Calculated properties

Crystal	Space group	Case	Functional	Remark	Result	measured
1T-titanium(IV) selenide	P-3m1, No. 164	Hf substitutional on Ti, 1 in 9	r2SCAN+D3(BJ)	-	density of states within about 0.4 eV of the Fermi level 0.270 states/eV per atom	-
La2Cu3PtGe4	P-4m2, No. 115	neutral La vacancy, 30-atom cell, from the pure elements	PET-MAD-S 1.6 (machine-learned potential)	-	formation energy 4.4 eV	-
HfSn2S3Se3	R3, No. 146	-	rVV10	without LO-TO splitting	highest zone-center phonon 301 cm⁻¹	-
Sc4GaC2Sb	P-6m2, No. 187	neutral Sb vacancy, 32-atom cell	r²SCAN	-	mean outward shift of the defect site's first shell of neighbours 0.008 Å; largest shift of a host atom 0.215 Å	-
Cd3S2Te	P3m1	(11-20) surface, 4.3 Å film	HSE	-	surface energy 0.2 J/m²	-
HgPb2Br4	C2/m	(001) surface, 21.7 Å film	r2SCAN+rVV10	-	electron affinity 4.5 eV	-
Ba2SnSiGe2	Pc	-	PET-OMat-S (machine-learned potential)	-	shear modulus (Hill average) 22.81 GPa; Young's modulus (Hill average) 57.24 GPa; highest zone-centre vibration of the computed cell 267.5 cm⁻¹; energy of mixing from BaSiGe and BaSnGe in the P2/c structure 8.984 meV/atom; Poisson's ratio (Hill average) 0.255; longitudinal speed of sound in a polycrystal 3.644 km/s	-
copper aluminium ditelluride	Pm, No. 6	2D slab, 2 layers	HISS	-	theoretical band gap 2.1 eV	bulk CuAlTe2 (I-42d): band gap = 2.06 eV
bismuth oxyselenide	I4/mmm, No. 139	Cr substitutional on Bi, 1 in 10	HSE	-	theoretical gap between filled and empty levels 0.759 eV; net spin moment of the cell 3 μB; largest spin moment on one atom 2.892 μB	-
La2GaAl2Ge	P-6m2, No. 187	-	HSE	doubtful: it includes the strain energy of another functional's geometry	formation energy -0.8 eV per atom	-
Ba2Co3O5	Immm, No. 71	-	rigid-ion Morse (force field)	doubtful: it relaxed to a cell whose proportions differ from the given one's by over 8%	volume 14 Å³ per atom	-
GdNiZn	P31m, No. 157	Al substitutional on Ni (9-fold site), 1 in 9	HSEsol	-	density of states within about 0.4 eV of the Fermi level 0.528 states/eV per atom; spin polarisation near the Fermi level 6.35 %; net spin moment of the cell 66.52 μB; largest spin moment on one atom 7.167 μB	-
Ta5Mo4	I4/mmm, No. 139	(100) slab, 9.6 Å film	HSE	-	work function 4.0 eV	-
BiSbTe	Pnma, No. 62	neutral Sb vacancy, 24-atom cell, from the pure elements	PET-OMat-S (machine-learned potential)	-	formation energy 0.9 eV	-
pyrite palladium diselenide	-	(010) slab, 15.0 Å film	HSE	-	work function 4.9 eV	PdSe2 (puckered pentagonal layered, Pbca): work function = 4.88 eV (film, 20 layers, Kelvin probe force microscopy)
MgY3N	-	(10-10) surface slab, about 8 Å thick ({211} on the underlying cubic axes), with Lu for the outermost Y	GGA-PBEsol	-	work function 3.1 eV	-
RuIr3Pt2Ni2Si8	Cm, No. 8	-	r²SCAN	-	density of states within about 0.4 eV of the Fermi level 0.292 states/eV per atom; energy of mixing from Ir2PtNiSi4 and Ru2PtNiSi4 in the Amm2 structure -6.774 meV/atom	-
CoNi3Cu2	Pmn21	(100) surface, 7.4 Å film	GGA-PBEsol	-	surface energy 2.5 J/m²	-
D024 TiPt3	-	(0001) slab, 15.7 Å film	vdW-DF3-opt1	doubtful: it includes the strain energy of another functional's geometry	surface energy 2.2 J/m²	-
TiRh2Al3	P4/mmm, No. 123	(110) slab, 6.2 Å film	r²SCAN	-	theoretical band gap 0.0 eV	-
ZrPdCuIn	F-43m, No. 216	-	r²SCAN	-	density of states within about 0.4 eV of the Fermi level 0.403 states/eV per atom	-
GaB4P4Sb	I-4, No. 82	-	GGA-PBEsol	-	volume 14 Å³ per atom	-
Ti3W3Al2C4	P3m1, No. 156	-	optB88-vdW	doubtful: it includes the strain energy of another functional's geometry	formation energy -0.5 eV per atom	-
Ti3Cu3O	Fd-3m, No. 227	Ag substitutional on Ti, 1 in 12	GGA-PBEsol	-	density of states within about 0.4 eV of the Fermi level 0.824 states/eV per atom	-